Benchmark for Pb2Al2Si2O9 (Pbcn)

### Volume
| source | value | notes |
|---|---|---|
| r2SCAN | 12.04 Å³/atom | calculated |
| experiment | 11.97 Å³/atom | diffraction |